Simulation summary

We ran r2SCAN meta-GGA on TaSiC2 (R3m) (-2.4% uniaxial strain along [1-100]) and found that its density of states N(E) averaged over approximately E_F ± 0.2 eV is 0.373 states/eV per atom, its average electron speed at the Fermi level is 3.670 10⁵ m/s, its energy relative to the unstrained structure is 8.216 meV per atom and its uniaxial stress (tension positive) is -8.795 GPa.

When Si2GeSn (R3m, rhombohedral) is calculated with DFT (PBE), the atomic volume is 24.8 Å³ per atom.

We ran PET-OMat-S+D3(BJ) (machine-learned potential) on Sc2GaAlN4 (P4/mmm, tetragonal) and found that its Voigt–Reuss–Hill shear modulus is 155.1 GPa, its VRH Young's modulus is 373.2 GPa, its elastic stiffness constant C11 is 453.8 GPa, its elastic stiffness constant C12 is 70.27 GPa, its elastic stiffness constant C13 is 118.7 GPa and its elastic stiffness constant C33 is 363.6 GPa.

When ScAlO3 (R3c, rhombohedral) is calculated with HSE03, the computed E_g^dir is 6.542 eV.

We ran r2SCAN+rVV10 on AgCuSn (P3m1, trigonal) (on the lattice of AgCuAl) and found that its density of states N(E) averaged over approximately E_F ± 0.2 eV is 0.222 states/eV per atom.

We ran PW91 on WMoZn12 (R-3m) and found that its computed energy gap is 0.00 eV.

We ran DFT (PBE) on Ti2Zn3Sb4 (P-43m, cubic) (at 1 GPa) and found that its computed energy gap is 0.00 eV.

When IrCuAl2 (P4/mmm, tetragonal) (-3% biaxial strain in the (100) plane, other dimensions held) is calculated with DFT (PBE), the average nearest-neighbor distance ⟨d_NN⟩ is 2.538 Å, the shortest Ir–neighbor distance in the first coordination shell is 2.571 Å and the longest Ir bond length in the first coordination shell is 2.571 Å.

As measured, LaBr3 (P63/m) has a volume of 30.98 Å³/atom (diffraction). We ran PET-OMat-S (machine-learned potential) on hexagonal LaBr3 and found that its atomic volume is 32.3 Å³ per atom.

When CdCo2Al2O7 (C2/c, monoclinic) is calculated with PBE+U, the atomic volume is 13.1 Å³ per atom.

We ran r2SCAN meta-GGA on TiMoSe4 (P-6m2, hexagonal) (+1.5% uniaxial strain along [0001]) and found that its computed energy gap is 0.00 eV.

When InGa3O6 (R3, rhombohedral) (+1.2% uniaxial strain along [0001]) is calculated with DFT (PBE), the atomic volume is 10.9 Å³ per atom.

When AlGa3N2P2 (P3m1, trigonal) (+0.8% biaxial strain in the (0001) plane) is calculated with PET-OMat-S (machine-learned potential), the energy relative to the unstrained structure is 1.269 meV per atom and the average in-plane stress (σ_xx + σ_yy)/2 (tensile > 0) is 1.560 GPa.

When W3MoO12 (I4mm, tetragonal) (-0.8% uniaxial strain along [110]) is calculated with HSE06@PBE, the computed E_g^dir is 1.996 eV.

When Nb2S2SeTe (P3m1) (P3m1 order with 8% unlike pairs) is calculated with DFT (PBEsol) (remark: doubtful: it includes the strain energy of another functional's geometry), the total energy minus that of the P3m1 configuration in which 23% of pairs are unlike is -19.69 meV per atom.

When YSc2Ga2N5 (Imm2, orthorhombic) is calculated with r2SCAN meta-GGA, the lattice constant a is 3.157 Å, the b is 4.586 Å, the lattice parameter c is 15.77 Å, the mass density is 5.650 g/cc, the average nearest-neighbor distance ⟨d_NN⟩ is 2.177 Å and the shortest Y–neighbor distance in the first coordination shell is 2.290 Å.

We ran r2SCAN meta-GGA on a 2D form of CNH6F and found that its lattice constant a is 4.463 Å and its thickness excluding van der Waals radii is 2.188 Å.

We ran PBE+U on Fe3Co3B4O12 (R3, rhombohedral) and found that its lattice constant a is 8.291 Å and its lattice parameter c is 12.69 Å.

When FeCo (Pm-3m, cubic) (on the lattice of BeCo) is calculated with MACE-MPA-0 (machine-learned potential), the longitudinal wave velocity of the polycrystalline aggregate is 7.617 km s⁻¹, the isotropic aggregate V_S is 4.037 km s⁻¹ and the Debye temperature from elastic constants is 654.2 K.

We ran MACE-MPA-0 (machine-learned potential) on VNbO4 (Cmmm, orthorhombic) (-3% uniaxial strain along [100]) and found that its atomic volume is 11.4 Å³ per atom.

When NaAuH2O2 (Pm, monoclinic) is calculated with DFT (PBEsol), the atomic volume is 10.8 Å³ per atom.

When Cd4SeSTe2 (P4/mmm, tetragonal) is calculated with PET-OMat-S (machine-learned potential), the ΔE_f is -0.33 eV per atom.

We ran PBEsol+SOC on TlAs (Pm-3m, cubic) and found that its density of states N(E) averaged over approximately E_F ± 0.2 eV is 0.607 states/eV per atom.

We ran DFT (PBEsol) on A15 Nb3Ga and found that its density of states N(E) averaged over approximately E_F ± 0.2 eV is 1.496 states/eV per atom.

We ran PET-MAD-S 1.6 (machine-learned potential) on cubic perovskite BaTiO3 (-0.5% uniaxial strain along [110]) and found that its energy relative to the unstrained structure is 0.282 meV per atom and its uniaxial stress (tension positive) is -1.435 GPa.

We ran DFT (PBEsol) on Ag3Al4 (I4/mmm, tetragonal) and found that its computed energy gap is 0.00 eV.

We ran Stillinger-Weber (force field) on Zn2SSe (Cm, monoclinic) (-1% biaxial strain in the (100) plane) and found that its energy relative to the unstrained structure is 2.087 meV per atom and its average in-plane stress (σ_xx + σ_yy)/2 (tensile > 0) is -1.570 GPa.

We ran GFN1-xTB (tight binding) on WSSe (R3m) (+1.5% biaxial strain in the (0001) plane) and found that its energy relative to the unstrained structure is 5.374 meV per atom and its average in-plane stress (σ_xx + σ_yy)/2 (tensile > 0) is 3.200 GPa.

We ran SevenNet-l3i5 (machine-learned potential) on Ni9Pt2Pd (P4/mmm, tetragonal) and found that its ΔE_f is -0.05 eV per atom.

In experiments on CuAlS2 (chalcopyrite, I-42d), the refractive index is 2.4. When CuAlS2 (R-3m, rhombohedral) is calculated with DFT (PBEsol), the frequency of the lowest Γ-point optical mode (negative values denote imaginary frequencies) is 93.77 cm^-1, the mean electronic dielectric constant ε_∞ is 7.146 and the long-wavelength refractive index n_∞ averaged over polarisation directions is 2.673.

In experiments on unstrained InN (P63mc), the volume is 15.39 Å³/atom (diffraction). We ran DFT-LDA on B1 InN (+0.75% biaxial strain in the (001) plane) and found that its atomic volume is 12.5 Å³ per atom.

When SnSi3 (P-4m2, tetragonal) (+2.25% uniaxial strain along [110], other dimensions held) is calculated with PET-OMat-S (machine-learned potential) (remark: without LO-TO splitting), the maximum zone-center phonon frequency (no LO-TO splitting) is 432 cm^-1.